Calculated properties

Task: estimate the SevenNet-0 (machine-learned potential) result for InAl3O6 in R3.
Answer: bulk modulus 194 GPa

Task: estimate the PET-OMat-S (machine-learned potential) result for h-ScN.
Answer: bulk modulus 153 GPa
Experimentally, ScN (Fm-3m) has a bulk modulus of 221 GPa (powder, synchrotron XRD in a diamond anvil cell to 53.9 GPa).

Task: estimate the r2SCAN result for NbAl in Cmmm.
Answer: bulk modulus 154 GPa

Task: estimate the PBE result for InP in P6_3/mmc.
Answer: bulk modulus 72 GPa
When InP (zincblende, F-43m) is measured, the bulk modulus is 71.1 GPa (ultrasonic).

Q: What does PET-OMat-S (machine-learned potential) give for Hf5ZrN6 in P-3m1?
A: The bulk modulus is 250 GPa.

Q: What does PBE give for LaInSeTe in R3m?
A: The bulk modulus is 31 GPa.

Task: estimate the PET-OMat-S (machine-learned potential) result for Si in Ia-3.
Answer: bulk modulus 82 GPa
Measurements on it find a bulk modulus of 117 GPa (Si-III (bc8), pressure derivative fixed at 5, compression).

Task: estimate the PBEsol result for InGaAsBi in Pmm2 (with the lattice vectors of InGaAsSb).
Answer: bulk modulus 60 GPa

Task: estimate the PET-OMAD-S (machine-learned potential) result for Ta2W3Ge5Si5 in Cm.
Answer: bulk modulus 185 GPa

Q: What does PBE+D3(BJ) give for Bi3SbS6 in R-3m?
A: The bulk modulus is 37 GPa.

Task: estimate the PBEsol result for NiCuAl2 in P4/mmm.
Answer: bulk modulus 153 GPa

Task: estimate the r2SCAN result for fluorite-type PtAl2 in Fm-3m.
Answer: bulk modulus 142 GPa